Computed values

crystal, symmetry, measured, method, volume per atom [Å³/atom]
SrCdBi₂ intermetallic, I4/mmm, -, r²SCAN+rVV10, 30.9
cadmium platinum oxide Cd₂Pt₃O₈, C2/m, -, r²SCAN+U, 12.8
La3Bi7, Cmmm, -, r2SCAN, 32.0
Ni₃InSn₂ intermetallic, P6/mmm, -, r2SCAN, 17.0
Na3Ba2Cu2, R-3m, -, rev-vdW-DF2, 38.1
B2 RhGa, Pm-3m, volume = 13.55 Å³/atom (diffraction), r2SCAN, 13.5
Ge₂Te₃, P3̄m1, -, optB86b-vdW, 27.4
praseodymium platinum silicide Pr₂Pt₃Si₅, Ibam, -, r2SCAN, 17.8
YAlSe3, Pm, -, HSE06, 28.5
thulium gold germanide TmAuGe, P6₃mc, -, r2SCAN, 20.1
Lu3SbO7, Cmcm, -, r2SCAN, 12.6
hafnium titanium nitride Hf₂TiN, Cmmm, -, r2SCAN, 16.4
PdSe₂ (palladium diselenide), C2/c, PdSe2 (Pbca): volume = 21.20 Å³/atom (diffraction), HSE06, 21.2
Cs3MnF7, P4/mbm, volume = 19.84 Å³/atom (diffraction), HSE06, 20.6
CdLiPO₄, Pna2₁, volume = 11.54 Å³/atom (diffraction), r2SCAN, 11.6
LaAg₆Ga₂ intermetallic, P4/mmm, -, r2SCAN, 19.4